Crystal, Symmetry, System, Functional, Remark, Result, experiment
Ni3 W1, "Pm-3m, no. 221", -, r2SCAN, -, magnetic moment 0.49 μB/atom, -
Hg1 Se2 Te1 Zn2, "Cm, no. 8", +2.25% [100]/[010] shear strain, Stillinger-Weber (force field), -, lowest optical phonon at the zone centre (negative if imaginary) 45.43 cm⁻¹, -
LuInV2O8, I-4m2, -, CHGNet 0.3.0 (machine-learned potential), -, lowest optical phonon at the zone centre (negative if imaginary) 68.07 cm⁻¹, -
ringwoodite (dimagnesium silicate), -, +1.5% uniaxial strain parallel to [111], PBEsol, -, volume 9.5 Å³/atom, unstrained Mg2SiO4 (Fd-3m): volume 9.36 Å³/atom (diffraction)
P1 Pd1 Sr1, "P6₃/mmc, no. 194", -, HSE03+SOC, -, volume 22.0 Å³/atom, -
S4 Te1 Zr1, "P2/m, no. 10", +5.4% [100]/[010] shear strain, HSE06+D3, -, calculated smallest direct gap 1.617 eV; energy relative to the unstrained cell 1.093 meV/atom; shear stress 0.270 GPa, -
Al2 P1 Sb1, "R3m, no. 160", -1.2% equibiaxial strain in (0001), r2SCAN, -, volume 24.3 Å³/atom, -
As1 H1 Mg2, "R-3m, no. 166", -, HSE06, -, calculated band gap 0.00 eV, -
As1 Ba1 H1 Hg1, "P4/nmm, no. 129", -0.5% equibiaxial strain in (001), r2SCAN, -, volume 23.1 Å³/atom, -
In5 P4 Sb1, "Cm, no. 8", +3% uniaxial strain parallel to [100], PBEsol, -, calculated band gap 0.00 eV, -
Au1 Hf1 Pd1 Pt1, "I-4m2, no. 119", -, HSE06, -, lowest optical phonon at the zone centre (negative if imaginary) 106.2 cm⁻¹, -
Al1 Li1 Rh2, "Fm-3m, no. 225", -, PET-OMat-S (machine-learned potential), -, lowest optical phonon at the zone centre (negative if imaginary) 164.4 cm⁻¹, -
C1 Cu1 N1 S1, "P6₃mc, no. 186", -1% equibiaxial strain in (10-10), PBEsol, -, lowest optical phonon at the zone centre (negative if imaginary) 22.56 cm⁻¹; mean electronic relative permittivity 5.061; long-wavelength refractive index (mean over directions) 2.250, -
Ba1 Sr1 Zn1, "P4/mmm, no. 123", cell parameters taken from BaCaZn, r2SCAN, -, resistivity at 300 K 40.7 μΩ cm, -
zinc blende gallium mononitride, -, -, r2SCAN, -, volume 11.4 Å³/atom, GaN (P63mc): volume 11.52 Å³/atom (diffraction)
S1 Sn1 Te1, "R-3m, no. 166", -, r2SCAN+D3(BJ), -, density 5.629 g/cm³; mean distance to the nearest neighbour 2.727 Å; lattice constant a 3.886 Å; lattice constant c 37.68 Å; mean distance from the Sn site to its 3 nearest neighbours 2.643 Å, -
Hg3 Se4 Zn1, "I-42m, no. 121", -, vdW-DF-cx, -, volume 27.2 Å³/atom, -
La2 Se4 Sr1, "Fd-3m, no. 227", -, r2SCAN, -, hole mass (harmonic mean over directions) 1.070 m_e, -
gallium orthovanadate, "Cmcm, no. 63", -, r2SCAN+D3(BJ)-ATM, -, mean electronic relative permittivity 4.151; long-wavelength refractive index (mean over directions) 2.037, -
Ba1 O9 Sc4 Sr2, "R-3m, no. 166", -, r2SCAN, -, hole mass (harmonic mean over directions) 1.298 m_e; highest zone-centre vibration of the computed cell 753.3 cm⁻¹, -
Cd3 Hg1 S3 Te1, "R3m, no. 160", -, Stillinger-Weber (force field), -, shear modulus (Hill average) 30.13 GPa; Young's modulus (Hill average) 76.84 GPa; elastic constant C11 100.7 GPa; elastic constant C12 38.37 GPa; elastic constant C13 33.14 GPa; elastic constant C33 101.6 GPa, -
Hf1 S6 Ti1 Zr1, "P3m1, no. 156", -1.5% uniaxial strain parallel to [11-20], r2SCAN+D3(BJ), -, volume 21.2 Å³/atom, -
BaSr3O4, Pm-3m, -, HSE06, doubtful: it includes the strain energy of another functional's geometry, energy of mixing from BaO and SrO in the Fm-3m structure 37.83 meV/atom, -
Swarts reagent, "Cmcm, no. 63", -, rVV10, doubtful: it relaxed to a cell whose proportions differ from the given one's by over 8%, volume 14.2 Å³/atom, SbF3 (Ama2): volume 16.76 Å³/atom (diffraction)